DFT results

In the lab, Cu2ZnSnS4 (I-4) shows a formation enthalpy of -468 kJ/mol (at 298 K, by reaction calorimetry from simple sulphides). When kesterite-type Cu2ZnSnS4 is calculated with DFT-r2SCAN, the E_form is -0.57 eV per atom.
When triclinic SrRh2(P2O7)2(010) surface (P-1, triclinic) (terminated by a half-occupied layer of SrRh over O, from the bulk band edges) is calculated with DFT-r2SCAN, the CBM depth below vacuum is 2.66 eV.
We ran DFT-r2SCAN on tetragonal CaSiP2(102) surface (P4_12_12, tetragonal) (terminated by 2 Ca (out of Ca3Si) over Si (out of Ca3Si) and P) and found that its vacuum work function is 4.08 eV.
When the (001) surface of Cs2AgCl3 (Pnma) (ending in Cs over Cl) is calculated with r²SCAN+rVV10, the offset of occupied surface levels above the VB edge is 0.27 eV and the directionally averaged tensile surface stress is -0.1 N/m.
We ran r²SCAN+rVV10 on rhombohedral HgGa4Sb4Te(01-120) surface (R3m, rhombohedral) (terminated by HgGa4Sb4Te over HgGa4Sb4Te, from the bulk band edges) and found that its CBM depth below vacuum is 4.57 eV.
We ran r²SCAN with HSE06 band edges on Sn on As's site in PtAs2 (Pa-3) (in the growth that favours it most) and found that its formation energy in the 0 charge state with the Fermi level at the valence band maximum is 1.02 eV and its formation energy in the -1 charge state with the Fermi level at the valence band maximum is 1.02 eV.
When Fe on Ge's site in CaGeSiO5 (C2/c) is calculated with DFT-HSE06, the (+/0) charge transition level above the VBM is 0.39 eV, the donor ionization energy (+/0) is 5.33 eV, the acceptor ionization energy (0/−) is 1.73 eV, the (0/−) charge transition level below the CBM is 3.99 eV, the (−/2−) charge transition level above the VBM is 4.61 eV and the (−/2−) charge transition level below the CBM is 1.11 eV.
When monoclinic Ti3O5(001) surface (C2/m, monoclinic) (terminated by O over Ti) is calculated with r²SCAN+U, the directionally averaged tensile surface stress is -0.3 N/m.
We ran DFT-r2SCAN on monoclinic Ti3TaO8(111) surface (P2, monoclinic) (terminated by O over O and O, from the bulk band edges) and found that its CBM depth below vacuum is 4.29 eV.
We ran DFT-HSE06 on Cr replacing Cu (Cr_Cu) in 2H delafossite CuAlO2 and found that its (+/0) charge transition level above the VBM is 1.24 eV, its donor ionization energy (+/0) is 2.25 eV, its acceptor ionization energy (0/−) is 3.23 eV and its (0/−) charge transition level below the CBM is 0.26 eV.
When MoO2 (R3m) is calculated with r²SCAN+U+rVV10, the theoretical smallest direct gap is 1.71 eV.
We ran DFT-r2SCAN on monoclinic Y2Ti2O7(010) surface (C2/m, monoclinic) (terminated by Y over 2 O) and found that its surface energy σ is 1.35 J/m^2.